First-principles data

PET-OMAD-S (machine-learned potential) predicts that InBPSb (Pmm2) has a V/N of 21.2 Å³/atom.
Experimentally, WC (P-6m2) has a volume of 10.38 Å³/atom (diffraction). r2SCAN meta-GGA gives hexagonal tungsten carbide a V/N of 10.4 Å³/atom.
SevenNet-0 (machine-learned potential) predicts that NbTaAg₂O₆ (R3) has a V/N of 12.7 Å³/atom.
PET-OMat-S (machine-learned potential) predicts that AlGa₃N₄ (R3̄m) (ε_biax = +0.75% in the (0001) plane) has a V/N of 9.5 Å³/atom.
When unstrained Ru (P63/mmc) is measured, the volume is 13.57 Å³/atom (diffraction). EAM (force field) gives ruthenium (Ru) (ε_biax = +0.75% in the (101̄0) plane) a V/N of 13.8 Å³/atom.
r2SCAN meta-GGA predicts that Rb2Au2I5Cl (Cm) has a V/N of 39.9 Å³/atom.
DFT (PBEsol) gives Ni₂Pt₃CoFe₂ (Pmm2) (ε_biax = +0.5% in the (001) plane) a V/N of 12.6 Å³/atom.
DFT (PBEsol) predicts that Ta₂AgLiO₆ (R32) (ε_biax = -1.5% in the (0001) plane) has a V/N of 11.2 Å³/atom.
PET-MAD-S 1.6 (machine-learned potential) predicts that ZrTaSi2 (P21/m) has a V/N of 16.2 Å³/atom.
DFT (PBEsol) gives Cu₂Pt (Fm3̄m) a V/N of 15.5 Å³/atom.
MACE-MPA-0 (machine-learned potential) predicts that Mg₃CdO₄ (Cm) has a V/N of 13.3 Å³/atom.
Measurements on Ge (Fd-3m) find a volume of 22.64 Å³/atom (298 K, diffraction). PET-MAD-S 1.6 (machine-learned potential) predicts that hexagonal-diamond germanium has a V/N of 23.0 Å³/atom.
optB88-vdW gives Ge2Sb2Se5 (Cm) a V/N of 27.8 Å³/atom.
r2SCAN meta-GGA predicts that WSiC₂ (Cm) (ε_biax = -0.8% in the (001) plane) has a V/N of 11.5 Å³/atom.
SevenNet-0 (machine-learned potential) gives Pb₂LiRbCl₆ (P4/mmm) (at 3 GPa) a V/N of 32.3 Å³/atom.
PET-MAD-S 1.6 (machine-learned potential) gives Ti₂LaKO₆ (Amm2) (ε_biax = +1% in the (001) plane) a V/N of 12.1 Å³/atom.